Computed values

crystal; symmetry; system; theory; result; expt.
MgIr2Sn2; P-4c2; -; a learned potential, on a structure that the potential relaxed and DFT didn't; "volume after relaxation with a machine-learning interatomic potential instead of DFT 18.23 A^3/atom; E_f (MLIP energy and geometry, not DFT-relaxed) -0.253 eV per atom; ML-potential decomposition energy (negative if stable, structure relaxed by the potential and not by DFT) 118 meV per atom"; -
Ho8Bi3O8Te; C2/m, no. 12; -; DFT-r2SCAN; "transparency bandwidth above the lowest plasmon energy 1.00 eV; width of the spectral range with hyperbolic behavior 1.57 eV; C* value in CIELAB colour space 10; CIELAB L* 58; CIE a* 6; CIE 1976 colour parameter b* 8"; -
BaCu10O6; P42212; temperature: 300; r²SCAN+U; "4-phonon to total scattering rate ratio τ_4ph⁻¹/τ_tot⁻¹ for heat-carrying modes (phonon BTE, r2SCAN+U, 300 K) 17.1 %; MFP above which phonons contribute half of κL at 300 K from the Boltzmann transport equation with r²SCAN+U 6.9 nm"; -
TaVO4; P42, no. 77; -; r²SCAN+U; volume per atom 11 A^3/atom; -
CuGeO3 (copper germanate); P21/c, no. 14; -; r²SCAN+U; "highest zone-centre vibrational wavenumber excluding the longitudinal-optical (LO) shift 782 cm-1; strongest IR peak intensity normalized to the sum of all IR intensities 20 %; IR intensity of the strongest mode 645 km/mol per formula unit; summed intensity of all IR-active modes per unit volume 61.53 km/mol per Å³; position of the strongest IR band 548 cm-1"; CuGeO3 (orthorhombic, Pmma): highest zone-centre phonon 880 cm⁻¹ (powder, 300 K, FT-Raman spectroscopy)
FeSeS; Pbca; (011) surface, no spin; r²SCAN+rVV10; surface energy γ 1.5 J m⁻²; -
HoTa3O6; P6322, no. 182; temperature: 300; DFT-HSE06; "maximum directional lattice thermal conductivity κ_lat at T = 300 K (BTE with HSE06 force constants) 37.93 W/(m·K); average lattice thermal conductivity without isotope scattering at 300 K from the Boltzmann transport equation using HSE06 28.31 W/(m·K); τ_4ph⁻¹/τ_tot⁻¹ for heat-carrying phonons at T = 300 K (HSE06, Boltzmann equation) 4.6 %; mean free path above which phonons carry half of the heat at 300 K (Boltzmann transport, HSE06) 65.2 nm; aa component of the lattice thermal conductivity tensor at 300 K (phonon Boltzmann equation, DFT-HSE06) 37.93 W/(m·K); lattice thermal conductivity along the b axis at 300 K from the Boltzmann transport equation with HSE06 37.93 W/(m·K)"; -
AgInMo2O8; P2/c; temperature: 300; DFT-r2SCAN; "largest eigenvalue of κ_lat (r2SCAN, phonon BTE, T = 300 K) 3.27 W/(m·K); κL (avg., isotopically pure, 300 K, r2SCAN-BTE) 2.14 W/(m·K); r2SCAN BTE 4ph share of heat-carrying phonon scattering at T = 300 K 8.0 %; Λ50 at 300 K (phonon BTE, r2SCAN) 8.8 nm; κL along a at 300 K (BTE, r2SCAN) 1.45 W/(m·K); BTE-calculated b-direction phonon thermal conductivity κph at 300 K in r2SCAN 1.68 W/(m·K)"; -